DFT results

## Li4Ru [I4/mmm, #139]
DFT-r2SCAN results
largest local moment: 1.03 μB
magnetic polarization J: 0.00 T
magnitude of the spin polarisation of the Fermi-level density of states: 0.0 %
energy of the lowest non-ferromagnetic order relative to the ferromagnetic state: -33 meV per magnetic atom

## La2Th3Sn3B [P63/mcm]
r²SCAN+rVV10 results
remark: the magnetic order is undecided
largest local moment: 0.17 μB
magnetic polarization J: 0.03 T
magnitude of the spin polarisation of the Fermi-level density of states: 27 %
energy of the lowest non-ferromagnetic order relative to the ferromagnetic state: 1 meV per magnetic atom

## NaMn2As2 [I4/mmm, #139]
DFT-r2SCAN results
largest local moment: 3.73 μB
magnetic polarization J: 0.00 T
magnitude of the spin polarisation of the Fermi-level density of states: 0.0 %
energy of the lowest non-ferromagnetic order relative to the ferromagnetic state: -309 meV per magnetic atom

## CaMn2N2 [P-3m1, #164]
r²SCAN+rVV10 results
largest local moment: 3.42 μB
magnetic polarization J: 0.00 T

## Ca3Co4Ge4 [I-43m, #217]
DFT-r2SCAN results
largest local moment: 1.04 μB
magnetic polarization J: 0.00 T
magnitude of the spin polarisation of the Fermi-level density of states: 0.0 %
energy of the lowest non-ferromagnetic order relative to the ferromagnetic state: -28.8 meV per magnetic atom

## Mg2TiNiH6 [P4/mmm, #123]
r²SCAN+rVV10 results
largest local moment: 0.57 μB
magnetic polarization J: 0.00 T
magnitude of the spin polarisation of the Fermi-level density of states: 0.0 %
energy of the lowest non-ferromagnetic order relative to the ferromagnetic state: -62 meV per magnetic atom

## AlTi2O5 [Cmcm]
DFT-r2SCAN results
largest local moment: 0.34 μB
magnetic polarization J: 0.13 T
magnitude of the spin polarisation of the Fermi-level density of states: 100 %
energy of the lowest non-ferromagnetic order relative to the ferromagnetic state: 5 meV per magnetic atom

## monoclinic Li2MnO3
r²SCAN+U results
remark: the magnetic order is undecided
largest local moment: 2.61 μB
magnetic polarization J: 0.00 T
energy of the lowest non-ferromagnetic order relative to the ferromagnetic state: 0.0 meV per magnetic atom
expt.: ordered moment = 2.296 μB (single crystal, for Mn, 10 K, single-crystal neutron diffraction)

## BaSmMn2O6 [Imm2]
DFT-r2SCAN results
remark: 4f moments left out
largest local moment: 3.01 μB
magnetic polarization J: 0.70 T
magnitude of the spin polarisation of the Fermi-level density of states: 100 %

## Nb2CN [P-6m2]
r²SCAN+rVV10 results
largest local moment: 0.03 μB
magnetic polarization J: 0.04 T
magnitude of the spin polarisation of the Fermi-level density of states: 6 %

## Ca3NiN [Pm-3m]
DFT-r2SCAN results
largest local moment: 0.38 μB
magnetic polarization J: 0.00 T
magnitude of the spin polarisation of the Fermi-level density of states: 0.0 %
energy of the lowest non-ferromagnetic order relative to the ferromagnetic state: -11 meV per magnetic atom

## HfTi4Ru3 [Im-3m, #229]
DFT-r2SCAN results
remark: the magnetic order is undecided
largest local moment: 0.23 μB
magnetic polarization J: 0.12 T
magnitude of the spin polarisation of the Fermi-level density of states: 11 %
energy of the lowest non-ferromagnetic order relative to the ferromagnetic state: 3.9 meV per magnetic atom

## Ni3InPbS2 [R-3m, #166]
DFT-r2SCAN results
largest local moment: 0.26 μB
magnetic polarization J: 0.08 T
magnitude of the spin polarisation of the Fermi-level density of states: 36 %
energy of the lowest non-ferromagnetic order relative to the ferromagnetic state: 6 meV per magnetic atom

## YCo4P3 [P4/mmm, #123]
DFT-r2SCAN results
remark: the magnetic order is undecided
largest local moment: 0.44 μB
magnetic polarization J: 0.00 T
magnitude of the spin polarisation of the Fermi-level density of states: 0.0 %
energy of the lowest non-ferromagnetic order relative to the ferromagnetic state: -2 meV per magnetic atom

## VO(OH)2 [Amm2]
r²SCAN+D4 results
largest local moment: 0.70 μB
magnetic polarization J: 0.00 T
energy of the lowest non-ferromagnetic order relative to the ferromagnetic state: -13 meV per magnetic atom

## LaPtSn [F-43m, #216]
r²SCAN+rVV10 results
largest local moment: 0.15 μB
magnetic polarization J: 0.12 T
magnitude of the spin polarisation of the Fermi-level density of states: 70 %
energy of the lowest non-ferromagnetic order relative to the ferromagnetic state: 9.7 meV per magnetic atom